Computed values

CaLaNiCu (space group Amm2) by r2SCAN (remark: metallic, and in good metals electrons carry most of the heat) → κe (Wiedemann–Franz, 300 K) 15 W/(m·K), K/G 2.66, P-wave velocity VP 3.61 km s⁻¹, shear sound velocity 1.81 km s⁻¹, Debye velocity 2.03 km s⁻¹, ΘD 211 K, κph,min 0.49 W/(m·K)
TiAl₂Si (space group I4/mmm) by r2SCAN (remark: metallic, and in good metals electrons carry most of the heat) → κe (Wiedemann–Franz, 300 K) 25 W/(m·K), K/G 1.35, P-wave velocity VP 8.28 km s⁻¹, shear sound velocity 5.05 km s⁻¹, Debye velocity 5.58 km s⁻¹, ΘD 676 K, κph,min 1.7 W/(m·K)
VB (space group Pnma) by r2SCAN (remark: metallic, and in good metals electrons carry most of the heat) → κe (Wiedemann–Franz, 300 K) 63 W/(m·K), K/G 1.14, P-wave velocity VP 10.4 km s⁻¹, shear sound velocity 6.64 km s⁻¹, Debye velocity 7.30 km s⁻¹, ΘD 1045 K, κph,min 3.1 W/(m·K)
CaTiPt₂Al (space group I4̄m2) by r2SCAN (remark: metallic, and in good metals electrons carry most of the heat) → κe (Wiedemann–Franz, 300 K) 13 W/(m·K), K/G 3.65, P-wave velocity VP 4.29 km s⁻¹, shear sound velocity 1.92 km s⁻¹, Debye velocity 2.17 km s⁻¹, ΘD 241 K, κph,min 0.63 W/(m·K)
BaPtP (space group P213) by r2SCAN (remark: metallic, and in good metals electrons carry most of the heat) → κe (Wiedemann–Franz, 300 K) 5.4 W/(m·K), K/G 2.64, P-wave velocity VP 3.94 km s⁻¹, shear sound velocity 1.98 km s⁻¹, Debye velocity 2.22 km s⁻¹, ΘD 230 K, κph,min 0.53 W/(m·K) [measured: Debye temperature = 227 K (cubic LaIrSi-type, ceramic, calorimetric, heat capacity)]
L12 MnPt3 (space group Pm-3m) by r2SCAN (remark: metallic, and in good metals electrons carry most of the heat) → electronic contribution to the thermal conductivity (WF law, PBEsol, 300 K) 95 W/(m·K), K/G 2.45, P-wave velocity VP 4.45 km s⁻¹, shear sound velocity 2.29 km s⁻¹, Debye velocity 2.56 km s⁻¹, ΘD 310 K, κph,min 0.83 W/(m·K)
MnP-type platinum monogermanide (space group Pnma) by r2SCAN (remark: metallic, and in good metals electrons carry most of the heat) → κe (Wiedemann–Franz, 300 K) 33 W/(m·K), K/G 2.55, P-wave velocity VP 4.25 km s⁻¹, shear sound velocity 2.16 km s⁻¹, Debye velocity 2.42 km s⁻¹, ΘD 283 K, κph,min 0.74 W/(m·K) [measured: Debye temperature = 274 K (orthorhombic MnP-type, ceramic, calorimetric, low-temperature specific heat fit below 6 K)]
Tm₄Ir₇Ge₆ (space group Im3̄m) by r2SCAN (remark: metallic, and in good metals electrons carry most of the heat) → κe (Wiedemann–Franz, 300 K) 19 W/(m·K), K/G 1.64, P-wave velocity VP 4.78 km s⁻¹, shear sound velocity 2.77 km s⁻¹, Debye velocity 3.08 km s⁻¹, ΘD 358 K, κph,min 0.88 W/(m·K)